First-principles data

| Formula | Symmetry | Case | measured | Functional | Remark | Result |
|---|---|---|---|---|---|---|
| Cd1 Mg2 O4 Zn1 | P4/mmm, tetragonal | - | - | GGA-PBEsol | - | calculated min. direct gap 2.204 eV |
| SiGe | P63/mmc | - | - | PET-MAD-S 1.6 (machine-learned potential) | - | θ<sub>D</sub> from the mean sound velocity 336.9 K |
| C1 Ge2 Si1 | Pmm2, orthorhombic | at p = 12 GPa | - | GGA-PBEsol | - | maximum distance from C to its first-shell neighbors 1.962 angstrom; volumetric change -9.037 % |
| WTa2 | I4/mmm | on the lattice of WMo2 | - | GGA-PBEsol | - | mean density of states in a window of roughly ±0.2 eV centred on E<sub>F</sub> 0.833 states/eV per atom; ⟨v<sub>F</sub>⟩ 6.036 10⁵ m/s |
| BaSrHgP2 | P3m1 | - | - | GGA-PBEsol | - | V/N 28.3 Å3/atom |
| Ga3AlSbPAs2 | Pm | +1.5% biaxial strain in the (001) plane, other dimensions held | - | PET-MAD-S 1.6+D3(BJ) (machine-learned potential) | - | E<sub>strain</sub> 5.068 meV/atom; ⟨σ<sub>∥</sub>⟩ (tension positive) 2.271 GPa |
| BaSrW2O8 | I-4 | +2.25% biaxial strain in the (001) plane | - | LDA | - | E<sub>strain</sub> 6.369 meV/atom; ⟨σ<sub>∥</sub>⟩ (tension positive) 2.942 GPa |
| PtNi3Al4 | Pm | +3% uniaxial strain along [010], other dimensions held | - | GGA-PBEsol | - | average nearest-neighbour interatomic distance 2.448 angstrom; minimum distance from Al to its nearest neighbors 2.419 angstrom; maximum distance from Al to its first-shell neighbors 2.998 angstrom |
| SrPt2As2 | P4/nmm | -2.4% biaxial strain in the (100) plane | - | WC | - | mean density of states in a window of roughly ±0.2 eV centred on E<sub>F</sub> 0.503 states/eV per atom |
| In3GaTe2Se2 | F222 | - | - | AM05 | doubtful: it includes the strain energy of another functional's geometry | formation energy per atom -0.27 eV/atom |
| diamond cubic Si | Fd-3m | - | Poisson's ratio 0.22 (polycrystal, polysilicon), Knoop hardness 1150 kgf/mm² (cubic, 298 K), longitudinal speed of sound 8.929 km/s (298 K, quasi-isotropic), transverse speed of sound 5.3 km/s (cubic), Debye temperature 625 K (approximate value) | GGA-PBEsol | - | polycrystalline Poisson's ratio ν (Hill average) 0.231; empirically estimated Vickers hardness 9.304 GPa; speed of sound (longitudinal, polycrystalline) 8.696 km/s; v<sub>t</sub> (polycrystal) 5.145 km/s; θ<sub>D</sub> from the mean sound velocity 624.8 K |
| Ga1 In1 P1 Sb1 | R3m, rhombohedral | -1.6% uniaxial strain parallel to [0001] | - | PET-MAD-S 1.6 (machine-learned potential) | - | V/N 26.9 Å3/atom |
| L12 LaSn<sub>3</sub> | - | - | - | LDA | without LO-TO splitting | highest Γ-point phonon frequency 150 1/cm |
| O8 Ta3 W1 | Cm, monoclinic | at p = 6 GPa | - | LDA | - | V/N 12.5 Å3/atom |
| Si2 Ta1 Zr1 | Pmc2<sub>1</sub>, orthorhombic | - | - | GGA-PBEsol | - | D<sub>calc</sub> 8.507 g/cm³; average nearest-neighbour interatomic distance 2.530 angstrom; cell length a 3.751 angstrom; unit-cell parameter b 5.120 angstrom; c-axis length 6.675 angstrom; average distance from the Ta site to its 7 nearest neighbors 2.692 angstrom |
| Zr3TeSe3S2 | R3 | - | - | PET-OMAD-S (machine-learned potential) | without LO-TO splitting | highest Γ-point phonon frequency 300 1/cm |
| SnGeO4 | Cmmm | +1% biaxial strain in the (001) plane | - | TPSS | - | lowest optical phonon frequency at Γ (imaginary shown as negative) 121.5 1/cm |
| Ga1 Li1 S1 Se1 | P-6m2, hexagonal | - | - | optB88-vdW | - | mean density of states in a window of roughly ±0.2 eV centred on E<sub>F</sub> 0.401 states/eV per atom |
| Cd2 Te3 Zn1 | I-4m2, tetragonal | - | - | PET-OMat-S (machine-learned potential) | - | shear modulus (VRH average) 15.45 GPa; Young's modulus (Voigt–Reuss–Hill average) 40.64 GPa; elastic stiffness constant C<sub>11</sub> 60.73 GPa; elastic stiffness constant C<sub>12</sub> 18.20 GPa; elastic stiffness constant C<sub>13</sub> 30.61 GPa; elastic stiffness constant C<sub>33</sub> 49.88 GPa |
| I1 Li1 | Fm-3m, cubic | - | electronic permittivity 3.8 (tabulated), refractive index 1.955 (NaCl type, at 589 nm, 291 K) | GGA-PBE | - | average high-frequency dielectric constant 4.123; zero-frequency electronic refractive index (directional average) 2.031; extraordinary minus ordinary refractive index 0.000 |
| Pd2TeSeS2 | P21 | at 8 GPa | - | rVV10 | - | maximum distance from S to its first-shell neighbors 2.573 angstrom; volumetric change -15.10 % |
| Mo1 Ru1 Si1 | P-62m, hexagonal | - | - | r2SCAN+rVV10 | doubtful: it includes the strain energy of another functional's geometry | formation energy per atom -0.34 eV/atom |
| Fe5 O8 P1 | C2, monoclinic | - | - | PBE+U | - | largest local magnetic moment (spin contribution) 3.860 Bohr magnetons |
| C1 Si1 Sn1 Ta1 | Pmm2, orthorhombic | at p = 10 GPa | - | GGA-PBEsol | - | mean density of states in a window of roughly ±0.2 eV centred on E<sub>F</sub> 0.491 states/eV per atom; ⟨v<sub>F</sub>⟩ 4.332 10⁵ m/s |